Within PBE, NaAg$_3$Li$_4$S$_4$ (P$\bar{4}$3m) ((001) biaxial strain, ε = +1%) is found to have a strain energy per atom of 0.764 meV per atom and an average in-plane stress (σ$_{xx}$ + σ$_{yy}$)/2 (tensile > 0) of 0.754 GPa.

LaBiAl2O6 (P42/mcm) was studied in PBEsol, where its cell volume per atom equals 10.8 A^3/atom.

orthorhombic caesium lead bromide ((001) biaxial strain, ε = -1.2%) was studied in PET-OMAD-S (machine-learned potential), where its strain energy per atom equals 0.909 meV per atom and its average in-plane stress (σ$_{xx}$ + σ$_{yy}$)/2 (tensile > 0) equals -0.338 GPa.

Experiment gives CsPbI3 (Pnma) a volume of 47.46 Å³/atom (295 K, diffraction). caesium lead triiodide (I4/mcm) was studied in SevenNet-0 (machine-learned potential), where its cell volume per atom equals 51.2 A^3/atom.

Ag$_2$CoSn (Pmm2) was studied in MACE-MPA-0 (machine-learned potential), where its ΔE$_f$ equals 0.18 eV per atom.

RuCu$_2$Al$_3$ (Fmm2) was studied in PBEsol, where its ΔE$_f$ equals -0.19 eV per atom.

infinite-layer CaCoO$_2$ (P4/mmm) was studied in PBEsol, where its crystal density equals 4.880 g/cc, its nearest-neighbor distance averaged over all atoms equals 2.016 Å, its unit cell dimension a equals 3.737 Å, its length of lattice vector c equals 3.192 Å and its average nearest-neighbor distance at the 4-coordinate Co site equals 1.869 Å.

Within HSE06@PBE, Ba$_2$SrZr$_2$Nb$_2$O$_{12}$ (R$\bar{3}$m) is found to have a calculated E$_g$^dir of 4.060 eV.

Ba$_2$HfZrO$_6$ (Fm$\bar{3}$m) was studied in LDA (remark: without LO-TO splitting), where its ω$_{max}$(Γ) equals 825 1/cm.

dibismuth tetroxide (P4$_2$/mnm) (starting from the Imma phase) was studied in PBEsol, where its ΔE$_f$ equals -0.97 eV per atom.

Within SCAN, β-MgPd3 (Pm-3m) (remark: doubtful) is found to have an avg. Fermi velocity v$_F$ of 3.480 10⁵ m/s.

niobium hemicarbide (P$\bar{3}$m1) (under biaxial strain of +2.4% in the (0001) plane, other dimensions fixed) was studied in PBE, where its lowest Γ-point phonon frequency excluding acoustic modes (imaginary reported as negative) equals 138.0 1/cm.

CoGeCrO$_4$ (Pnma) was studied in PBE+U, where its unit cell dimension a equals 10.52 Å, its lattice constant b equals 6.377 Å and its length of lattice vector c equals 5.003 Å.

Cu8SbAs3 (Amm2) (-1% biaxial strain in the (010) plane) was studied in PET-OMAD-S (machine-learned potential), where its strain energy per atom equals 1.512 meV per atom and its average in-plane stress (σ$_{xx}$ + σ$_{yy}$)/2 (tensile > 0) equals -1.765 GPa.

Within PBE, Tl$_2$ZnI$_4$ (P2$_1$) is found to have a ΔE$_f$ of -0.77 eV per atom.

Measurements on unstrained MnCoP (Pnma) find a saturation moment per atom of 1.01 μB (powder, magnetization). MnCoP (Pnma) ((001) biaxial strain, ε = -2.25%) was studied in PBE, where its net magnetization equals 0.97 μ_B/atom.

When unstrained GdScO3 (Pnma) is measured, the volume is 12.47 Å³/atom (diffraction). GdScO3 (Pnma) (+3% uniaxial strain along [100]) was studied in rigid-ion Morse (force field), where its cell volume per atom equals 12.9 A^3/atom.

magnesium metasilicate (C2/m) (under uniaxial strain of +2.25% in the [010] direction) was studied in PBE, where its lowest Γ-point phonon frequency excluding acoustic modes (imaginary reported as negative) equals 148.2 1/cm.

VSi (Amm2) (+0.5% uniaxial strain along [001]) was studied in PBEsol, where its density of states N(E) averaged over approximately E$_F$ ± 0.2 eV equals 0.555 states/eV per atom and its avg. Fermi velocity v$_F$ equals 4.455 10⁵ m/s.

TaNbN (P3m1) (under uniaxial strain of -1% in the [0001] direction) was studied in PBEsol, where its unit cell dimension a equals 3.107 Å, its length of lattice vector c equals 4.762 Å, its crystal density equals 12.01 g/cc, its nearest-neighbor distance averaged over all atoms equals 2.150 Å, its min. N–1NN distance equals 2.147 Å and its longest N–neighbour distance in the first coordination sphere equals 2.157 Å.

BaPbRu$_2$O$_6$ (Imm2) was studied in WC, where its density of states N(E) averaged over approximately E$_F$ ± 0.2 eV equals 0.480 states/eV per atom, its DOS spin polarization near E$_F$ equals -18.92 % and its maximum local spin moment equals 1.212 μB.

HfZrTiGeO8 (I-4) (+1% biaxial strain in the (001) plane) was studied in PBE, where its strain energy per atom equals 2.759 meV per atom and its average in-plane stress (σ$_{xx}$ + σ$_{yy}$)/2 (tensile > 0) equals 4.360 GPa.

CrTiCN (Pmmm) (+3% shear strain between [010] and [001]) was studied in LDA, where its density of states N(E) averaged over approximately E$_F$ ± 0.4 eV equals 0.370 states/eV per atom and its maximum local spin moment equals 1.841 μB.

Within rev-vdW-DF2, SnGeIn$_2$Te$_5$ (R3m) is found to have a cell volume per atom of 30.7 A^3/atom.

Within PBE, HfTiTa$_2$Si$_8$ (Pm) ((001) biaxial strain, ε = -3.6%) is found to have a density of states N(E) averaged over approximately E$_F$ ± 0.4 eV of 0.399 states/eV per atom, a strain energy per atom of 41.28 meV per atom and an average in-plane stress (σ$_{xx}$ + σ$_{yy}$)/2 (tensile > 0) of -12.56 GPa.

Y4PO4I (C2/m) was studied in HSE06, where its calculated band-gap energy equals 0.86 eV.

GeZn$_2$O$_3$ (C2) was studied in PBE, where its cell volume per atom equals 12.8 A^3/atom.

Within r²SCAN+rVV10, SrSiP$_2$ (P3m1) (remark: doubtful) is found to have a density of states N(E) averaged over approximately E$_F$ ± 0.2 eV of 0.110 states/eV per atom.

Within HSE03, GeSi$_3$ (P2$_1$/m) (at 3 GPa) is found to have a calculated E$_g$^dir of 0.655 eV.

In experiments on unstrained Rb2PtF6 (P-3m1), the refractive index is 1.508 (single crystal, least principal value). Within PBE, rubidium hexafluoroplatinate(IV) (P$\bar{3}$m1) (at the lattice parameters of K$_2$PtF$_6$) is found to have a lowest Γ-point phonon frequency excluding acoustic modes (imaginary reported as negative) of 79.14 1/cm, a mean electronic dielectric constant ε$_∞$ of 2.482, an isotropically averaged refractive index n(λ → ∞) of 1.575 and a refractive index difference n$_e$ − n$_o$ of -0.039.

MgZnO$_2$ (P3m1) was studied in MACE-MPA-0 (machine-learned potential), where its cell volume per atom equals 12.3 A^3/atom.

Li$_2$TaNbO$_6$ (R3) (ordering with R3 symmetry, 77% of pairs unlike) was studied in MACE-MPA-0 (machine-learned potential), where its ΔE$_f$ equals -2.72 eV per atom.